Simulation summary

When a neutral Nb-on-Co antisite in TiNbCo4 (space group F-43m) (24-atom cell) is calculated with DFT-PBE (remark: doubtful), the net spin moment of the cell is 0.008 μB and the spin polarisation near the Fermi level is -4.71 %. When the (11-20) surface of In2PAs (space group R-3m) (3.9 Å film) is calculated with DFT-PBEsol, the mean distance to the nearest neighbour is 2.556 Å, the distance between the film's outermost nuclei is 2.465 Å and the shortest distance between two atoms is 2.534 Å. When a sheet of SnGeS4 (space group P2/m) (3 layers) is calculated with DFT (LDA), the ionization potential is 6.49 eV. When the (100) surface of CaSn (space group Cmcm) (4.8 Å film) is calculated with DFT-PBE, the mean distance to the nearest neighbour is 3.028 Å, the distance between the film's outermost nuclei is 2.401 Å and the shortest distance between two atoms is 2.886 Å. When Zn3Tl3AlGa2O12 (space group Cm) is calculated with WC (remark: doubtful: it includes the strain energy of another functional's geometry), the formation energy is -1.61 eV/atom. When a neutral Ga-site vacancy (site 1 of 2) in ordered In0.25Ga0.75As0.5Sb0.5 (space group Amm2) (32-atom cell, from the pure elements) is calculated with DFT-PBEsol (remark: doubtful: it includes the strain energy of another functional's geometry), the formation energy is 2.64 eV. When the (11-20) surface plane of Cd3SeTe2 (space group P3m1) (4.6 Å film) is calculated with MACE-MPA-0 (machine-learned potential), the surface energy is 0.15 J/m2. When a neutral interstitial Cu atom in Ge2Si5 (space group Imm2) (28-atom cell, Si-rich) is calculated with MACE-MPA-0 (machine-learned potential), the formation energy is 1.16 eV. We ran DFT (LDA) on Cd substituting for Y (site 1 of 2) in Y3InN4 (space group R-3m) (1 in 12) (remark: doubtful) and found that its net spin moment of the cell is 0.001 μB and its largest spin moment on one atom is 0.000 μB. We ran rev-vdW-DF2 on Bi substituting for Se (next to 3 Ge) in GeSb2Se4 (space group R3m) (1 in 16) and found that its lattice constant a is 4.049 Å, its lattice constant c is 38.78 Å, its mean distance from the doped site to its 3 nearest neighbours is 2.859 Å and its change in volume per atom is 0.929 %. We ran DFT-r2SCAN on Hf incorporated on the Nb sublattice (4-fold site) in Nb3Ga2 (space group P4/mbm) (1 in 18) and found that its lattice constant a is 6.924 Å, its lattice constant c is 3.506 Å, its mean distance from the doped site to its 4 nearest neighbours is 2.745 Å and its change in volume per atom is 0.629 %. We ran MACE-MPA-0 (machine-learned potential) on a neutral Hf-on-Ta antisite in HfTaCr4N6 (space group P3m1) (48-atom cell, from the pure elements) (remark: not the ground state) and found that its formation energy is -0.60 eV. We ran SevenNet-l3i5+D3(BJ) (machine-learned potential) on a neutral Ga-on-Zn antisite in ordered ZnGa0.5Al1.5O4 (space group R-3m) (28-atom cell, from the pure elements) and found that its formation energy is 1.21 eV. We ran PBE+D3(BJ) on LaOI (space group P4/nmm) and found that its mean electronic relative permittivity is 5.005, its long-wavelength refractive index (mean over directions) is 2.237 and its birefringence (extraordinary less ordinary index) is -0.122. We ran EAM (force field) on Co10Ag3Pd (space group Pm) and found that its shear modulus (Hill average) is 53.77 GPa, its Young's modulus (Hill average) is 145.2 GPa, its highest zone-centre vibration of the computed cell is 290.6 cm⁻¹, its energy of mixing from Co5Pd2 and Co5Ag2 in the R-3m structure is 6.462 meV/atom, its Poisson's ratio (Hill average) is 0.350 and its longitudinal speed of sound in a polycrystal is 4.981 km/s. When Cd4S3O (space group Pm-3m) is calculated with RPBE (remark: doubtful), the density of states within about 0.4 eV of the Fermi level is 0.057 states/eV per atom. We ran DFT-PBEsol on Sb incorporated on the Te sublattice in ordered CdSe0.5Te0.5 (space group R3m) (1 in 7) (remark: doubtful) and found that its substitution energy is 1.51 eV. We ran DFT-r2SCAN on the (110) surface plane of ThSiO4 (space group I41/amd) (12.6 Å film) and found that its electron affinity is 2.50 eV. When TaGeSi (space group P3212) is calculated with DFT-PBE, the density of states within about 0.4 eV of the Fermi level is 0.320 states/eV per atom. When the (111) surface plane of γ′-TiCo3 (10.2 Å film) is calculated with DFT-PBEsol, the mean distance to the nearest neighbour is 2.467 Å, the distance between the film's outermost nuclei is 8.220 Å and the shortest distance between two atoms is 2.450 Å. In experiments on Bi2Se2Te (R-3m), the volume is 29.43 Å³/atom (diffraction). When tetradymite-type Bi2Se2Te is calculated with PBE+D3(BJ), the volume is 29.8 Å³/atom. When a (110) film of GaN (about 8 Å thick, with B for the outermost Ga) is calculated with DFT (LDA), the electron affinity is 4.94 eV. When Ag3Cu3In2 (space group Pmm2) is calculated with DFT-PBE (remark: doubtful: it includes the strain energy of another functional's geometry), the formation energy is 0.18 eV/atom. We ran DFT-r2SCAN on ordered Hf0.125Ti0.875Si (space group Pm) and found that its density of states within about 0.4 eV of the Fermi level is 0.362 states/eV per atom.